First-principles data

BiSbS2I2 (space group Pmn21, No. 31), +1.5% strain applied along the [100] axis; PBE+D3(BJ); first-shell Bi bond distance (max.): 2.777 Å; avg. transverse strain εT: -0.573 %
Co3La3Sb4 (space group I-43d, No. 220); PBE; ΔHf: -0.6 eV/atom
In3Y2Mg3 (space group P-6m2, No. 187); r²SCAN; average DOS within approximately ±0.2 eV of the Fermi level: 0.577 states/eV per atom
Hf2ZrSe6 (space group P-31m), at 3 GPa; PBE+D3(BJ); lowest q = 0 optical phonon frequency ν_opt (minus sign if imaginary): 66.04 cm^-1
ordered InSe0.5S0.5 (space group P-3m1, No. 164), -4.5% biaxial strain parallel to (0001); LAK; theoretical direct band gap: 2.107 eV
Ca5Ga2As6 (space group Pbam), at 1 GPa; PBEsol; cell volume per atom: 23 A^3/atom [measured: Ca5Ga2As6 (Pbam) at ambient pressure: volume 23.90 Å³/atom (diffraction)]
tetragonal lead(II) titanate (space group P4mm, No. 99), +1% biaxial strain parallel to (001); GW (G0W0 from LDA); theoretical Eg: 3.5 eV
CuAgAsS3 (space group Cc, No. 9); PBE (remark: doubtful); average DOS within approximately ±0.4 eV of the Fermi level: 0.581 states/eV per atom
Ga3YO6 (space group R3, No. 146), -2% biaxial strain parallel to (0001); HSE06@PBE; theoretical direct band gap: 4.615 eV
Pb2SSe (space group P4/nmm); vdW-DF; cell volume per atom: 31 A^3/atom
strontium titanium trioxide (SrTiO3) (space group Pm-3m, No. 221), lattice fixed to that of SrZrO3; PBE; theoretical direct band gap: 1.950 eV [measured: unstrained SrTiO3 (cubic perovskite, Pm-3m): smallest direct gap 3.75 eV (Γ-Γ)]
FeZrSr2O6 (space group Fm-3m, No. 225), -0.8% strain applied along the [110] axis; PBEsol; average DOS within approximately ±0.2 eV of the Fermi level: 0.358 states/eV per atom; spin polarisation in the vicinity of the Fermi level: -99.99 %; maximum site-projected spin moment: 1.683 μB
Zn4Cd2PbSnTe8 (space group Pm, No. 6); revTPSS; theoretical Eg: 0.9 eV
RbKBrI (space group P4/mmm), +3.6% biaxial strain in the (001) plane, other dimensions held; revPBE+D3; harmonic average of the effective mass of holes over crystal directions: 1.685 mₑ; strain energy per atom: 9.271 meV/atom; average of the two in-plane principal stresses (tension taken as positive): 0.875 GPa
h-MgO (space group P63/mmc), started as wurtzite; GW (G0W0 from PBE); theoretical Eg: 5.8 eV [measured: MgO (rock salt, Fm-3m): band gap 7.83 eV]
fluorite-type cobalt disilicide, -1.5% biaxial strain parallel to (111); LDA; lowest q = 0 optical phonon frequency ν_opt (minus sign if imaginary): 349.8 cm^-1
Mn2Sb2Te5 (space group P-3m1, No. 164); rev-vdW-DF2; a: 4.188 Å; lattice parameter c: 16.96 Å; density ρ: 6.392 g cm⁻³; mean NN distance: 2.928 Å; distance from manganese to the closest atom in its first coordination shell: 2.870 Å; first-shell Mn bond distance (max.): 2.910 Å
YInAlGaO6 (space group R3); r2SCAN+D3(BJ)-ATM; electron effective mass: 0.36 mₑ
zirconium orthogermanate (ZrGeO4) (space group Cmmm, No. 65); HSEsol; theoretical direct band gap: 3.011 eV
CaC2-type barium dioxide, +1% strain applied along the [100] axis; PBEsol; lattice parameter c: 6.743 Å; density ρ: 5.827 g cm⁻³; mean NN distance: 1.863 Å; distance from oxygen to the closest atom in its first coordination shell: 1.478 Å; first-shell O bond distance (max.): 1.478 Å; avg. transverse strain εT: -0.307 % [measured: unstrained BaO2 (I4/mmm): a = 3.807, c = 6.83 Å; unstrained BaO2 (tetragonal, I4/mmm): density 5.43 g/cm³]
Ti2NiMnO6 (space group R3, No. 146); vdW-DF2 (remark: not the ground state; doubtful: it includes the strain energy of another functional's geometry); ΔHf: -2.6 eV/atom
WInO3 (space group Pm-3m, No. 221), -1.5% strain applied along the [001] axis; PBEsol; lowest q = 0 optical phonon frequency ν_opt (minus sign if imaginary): 96.71 cm^-1
Mn2PI (space group Cm, No. 8), -1% strain applied along the [100] axis; HSE06; theoretical Eg: 1.9 eV
Nb2TaK3O9 (space group Cm, No. 8); PBEsol; cell volume per atom: 13 A^3/atom